Within MACE-MPA-0 (machine-learned potential), BaMgRu2O8 in I-4, tetragonal is found to have a volume per atom of 14.4 A^3/atom.

Within DFT (r2SCAN), Y6Au5Sn in Cmmm, orthorhombic is found to have a volume per atom of 23.7 A^3/atom.

Within DFT (r2SCAN), La8Ag2Al in C2/m, monoclinic is found to have a volume per atom of 32.0 A^3/atom.

Within DFT (r2SCAN), Y3PdZn2 in P4/mmm, tetragonal is found to have a volume per atom of 22.2 A^3/atom.

Within DFT (r2SCAN), lithium peroxide in P-6m2, hexagonal is found to have a volume per atom of 8.2 A^3/atom. When LiO (P63/mmc) is measured, the volume is 8.47 Å³/atom (diffraction).

Within DFT (r2SCAN), CdHg2Te3 in Cc, monoclinic is found to have a volume per atom of 35.4 A^3/atom.

Within DFT (r2SCAN), K2TeI3Br in Fmm2 is found to have a volume per atom of 42.7 A^3/atom.

Within rev-vdW-DF2, neptunyl fluoride in R-3m, rhombohedral is found to have a volume per atom of 15.4 A^3/atom.

Within DFT-PBEsol, Y2NiGa in P4/mmm, tetragonal is found to have a volume per atom of 20.3 A^3/atom.

Within hybrid DFT (HSE06), ordered Mg0.4Cd0.6Se0.2Te0.8 in R3m, rhombohedral is found to have a volume per atom of 33.3 A^3/atom.

Within DFT (r2SCAN), Sc2ZrO in Cmmm, orthorhombic is found to have a volume per atom of 17.6 A^3/atom.

Sr12AgPt3 in R-3, rhombohedral was studied in DFT (r2SCAN), where its volume per atom equals 44.1 A^3/atom.

Within r2SCAN+rVV10, Ti2Ni2Zn3 in R-3m is found to have a volume per atom of 13.6 A^3/atom.

Within DFT (r2SCAN), YLu3As2SbBi in Pm, monoclinic is found to have a volume per atom of 26.2 A^3/atom.

PtFeO2 in R-3m was studied in DFT-PBEsol (remark: doubtful), where its volume per atom equals 10.1 A^3/atom.

Co3Pt4Cu in P4/mmm, tetragonal was studied in EAM (force field), where its volume per atom equals 12.9 A^3/atom.

Ca2Cu2Ga in C2/c, monoclinic was studied in DFT-PBEsol, where its volume per atom equals 19.9 A^3/atom.

ordered In0.25Al0.75P0.5Sb0.5 in C2, monoclinic was studied in DFT-PBEsol, where its volume per atom equals 25.6 A^3/atom.

Within DFT (r2SCAN), Lu2Hf4C3N3 in P2/m is found to have a volume per atom of 12.6 A^3/atom.

cesium iodate in Pmn21, orthorhombic was studied in DFT (r2SCAN), where its volume per atom equals 20.6 A^3/atom. As measured, CsIO3 (R3m) has a volume of 20.37 Å³/atom (296 K, diffraction).

Y4Ga2O in P21/m, monoclinic was studied in DFT (r2SCAN), where its volume per atom equals 24.4 A^3/atom.

Within DFT (LDA), CsSbF4 in C2 (remark: doubtful: it relaxed to a cell whose proportions differ from the given one's by over 8%) is found to have a volume per atom of 19.8 A^3/atom. When CsSbF4 (Pbam) is measured, the volume is 20.03 Å³/atom (diffraction).

Mn3FeB4 in Pm, monoclinic was studied in r2SCAN+rVV10, where its volume per atom equals 8.2 A^3/atom.

Within hybrid DFT (HSE06), AlBN2 in P-4m2, tetragonal is found to have a volume per atom of 7.9 A^3/atom.

lanthanum cobaltite in R-3c, rhombohedral was studied in DFT-PBEsol, where its volume per atom equals 10.8 A^3/atom. When LaCoO3 (Pm-3m) is measured, the volume is 11.15 Å³/atom (diffraction).

Within MACE-MPA-0 (machine-learned potential), InAuNiSn in C2/m, monoclinic is found to have a volume per atom of 20.3 A^3/atom.

Within LAK, ordered KI0.25Cl0.75 in Pm-3m, cubic is found to have a volume per atom of 34.3 A^3/atom.

Within DFT (LDA), Ba4SrCaO6 in C2/m is found to have a volume per atom of 18.4 A^3/atom.

Within HSE06+D3, AsSe2 in C2/m, monoclinic is found to have a volume per atom of 25.8 A^3/atom.

Within hybrid DFT (HSE06), Sn3SiO8 in P3m1 is found to have a volume per atom of 25.0 A^3/atom.

Within DFT-PBEsol, L12 titanium trialuminide in Pm-3m, cubic is found to have a volume per atom of 15.4 A^3/atom.

Within LDA+U, MgPdO3 in R-3, rhombohedral is found to have a volume per atom of 10.3 A^3/atom.